{"compound": "As2 Cu1 O4", "space_group": "P4₂/mbc, No. 135", "method": "r²SCANh", "bulk modulus K [GPa]": 36}
{"compound": "chalcopyrite CuGaS₂", "method": "PBE+D3", "bulk modulus K [GPa]": 84, "observed": "bulk modulus 94 GPa (chalcopyrite)"}
{"compound": "NaCl-type NaBr", "system": "structure relaxed with r2SCAN+rVV10", "method": "AFQMC, under hydrostatic pressure", "remark": "in a supercell of 8 atoms, carried to the infinite crystal by the RPA", "bulk modulus K [GPa]": 22, "observed": "bulk modulus 19.6 GPa (adiabatic)"}
{"compound": "rock salt RbF", "method": "PET-MAD, Reuss's bound at 300 K, on a structure that the potential relaxed and DFT didn't", "bulk modulus K [GPa]": 24, "observed": "bulk modulus 26.2 GPa (rocksalt, 293 K)"}
{"compound": "Zr2InC MAX phase", "space_group": "P63/mmc", "method": "PBE", "bulk modulus K [GPa]": 119, "observed": "bulk modulus 127 GPa (MAX phase)"}
{"compound": "CoPdO₂ delafossite", "method": "HSE06+D3", "bulk modulus K [GPa]": 247, "observed": "bulk modulus 224 GPa (3-layer polytype, powder, high-pressure XRD to 10 GPa)"}
{"compound": "monoclinic LaPO₄", "method": "revTPSS, Reuss's bound, as under hydrostatic pressure", "bulk modulus K [GPa]": 107, "observed": "bulk modulus 117 GPa (polycrystal)"}
{"compound": "monoclinic Ga₂O₃", "method": "r²SCAN, Reuss's bound at 300 K", "bulk modulus K [GPa]": 176, "observed": "bulk modulus 185 GPa (β, single crystal)"}
{"compound": "rock-salt AgCl", "space_group": "Fm-3m", "method": "PBE", "bulk modulus K [GPa]": 42, "observed": "bulk modulus 46.3 GPa (230 K, derived from single-crystal elastic constants)"}
{"compound": "tetragonal BaMoO₄", "method": "LDA, under hydrostatic pressure", "bulk modulus K [GPa]": 71, "observed": "bulk modulus 56 GPa (scheelite, high-pressure synchrotron powder X-ray diffraction)"}
{"compound": "NaI", "space_group": "Fm-3m", "method": "vdW-DF-cx", "bulk modulus K [GPa]": 16, "observed": "bulk modulus 15.1 GPa (NaCl structure, 298 K, adiabatic)"}
{"compound": "C4 K2 N4 Zn1", "space_group": "Fd3̄m, No. 227", "method": "LDA", "bulk modulus K [GPa]": 23}
{"compound": "B4 Fe3 Gd1 O12", "space_group": "R32, No. 155", "method": "r²SCAN+U, Reuss's bound at 300 K", "bulk modulus K [GPa]": 167}
{"compound": "Ba1 F4 Mn1", "space_group": "Cmc2₁, No. 36", "method": "revTPSS", "bulk modulus K [GPa]": 53}
{"compound": "2H-MoSe₂", "method": "vdW-DF-cx", "bulk modulus K [GPa]": 52, "observed": "bulk modulus 45.7 GPa"}
{"compound": "CuMnO2", "space_group": "C2/m", "method": "LDA", "bulk modulus K [GPa]": 213, "observed": "bulk modulus 116 GPa (monoclinic distorted delafossite, powder, synchrotron XRD in diamond anvil cell)"}
{"compound": "chalcopyrite CdGeAs₂", "method": "r²SCAN+D4", "bulk modulus K [GPa]": 63, "observed": "bulk modulus 69.9 GPa (from the measured elastic constants of Hailing et al. 1982)"}
{"compound": "B4 Li2 O7", "space_group": "I4₁cd, No. 110", "method": "optB86b-vdW", "bulk modulus K [GPa]": 42}
{"compound": "karrooite (MgTi₂O₅)", "space_group": "Cmcm, No. 63", "method": "r²SCAN", "bulk modulus K [GPa]": 179, "observed": "bulk modulus 165 GPa (karrooite (pseudobrookite type), ordered cations, K' fixed at 4, high-pressure X-ray diffraction)"}
{"compound": "hcp Tl", "method": "HSE06+D3", "bulk modulus K [GPa]": 41, "observed": "bulk modulus 35.9 GPa (hcp)"}
{"compound": "O2 U1", "space_group": "Fm3̄m, No. 225", "method": "r²SCAN+D4", "bulk modulus K [GPa]": 203, "observed": "bulk modulus 212.7 GPa (single crystal, 298 K, from ultrasonic single-crystal constants)"}
{"compound": "LiF", "space_group": "Fm-3m", "method": "PBE0", "bulk modulus K [GPa]": 74, "observed": "bulk modulus 66.7 GPa (length change)"}
{"compound": "omega-WB₂", "method": "B3LYP", "bulk modulus K [GPa]": 323, "observed": "bulk modulus 349 GPa (powder, ultrasonic)"}
{"compound": "BaV₂O₆·H₂O", "space_group": "P2₁2₁2₁, No. 19", "method": "B3LYP", "remark": "it relaxed far from the starting structure", "bulk modulus K [GPa]": 19}
{"compound": "Al11 Na1 O17", "space_group": "P6₃/mmc, No. 194", "method": "HSE06", "bulk modulus K [GPa]": 166, "observed": "bulk modulus 150 GPa (beta alumina, ceramic, nominal composition)"}
{"compound": "rhombohedral Bi2Te3", "space_group": "R-3m", "method": "PBE0", "bulk modulus K [GPa]": 17, "observed": "bulk modulus 28.1 GPa (powder, equation-of-state fit below 3.2 GPa)"}
{"compound": "chalcopyrite AgGaS₂", "method": "r²SCAN0", "bulk modulus K [GPa]": 70, "observed": "bulk modulus 60 GPa (give or take 8, by high-pressure x-ray diffraction)"}
{"compound": "rhombohedral Sb₂Te₃", "method": "OFR2, Reuss's bound, as under hydrostatic pressure", "bulk modulus K [GPa]": 17, "observed": "bulk modulus 40 GPa (equation of state with B' = 4.0)"}
{"compound": "Se1 Zn1", "method": "r²SCAN", "bulk modulus K [GPa]": 65, "observed": "bulk modulus 59.5 GPa"}
{"compound": "rock-salt EuSe", "space_group": "Fm-3m", "method": "HSEsol", "bulk modulus K [GPa]": 48, "observed": "bulk modulus 52 GPa (cubic)"}
{"compound": "AlB2-type MgB2", "space_group": "P6/mmm", "method": "optB88-vdW", "bulk modulus K [GPa]": 148, "observed": "bulk modulus 155 GPa (hexagonal MgB2 (AlB2 type), powder, 300 K, synchrotron x-ray diffraction in diamond anvil cell)"}
{"compound": "ZrNiSn half-Heusler", "method": "LAK", "bulk modulus K [GPa]": 119}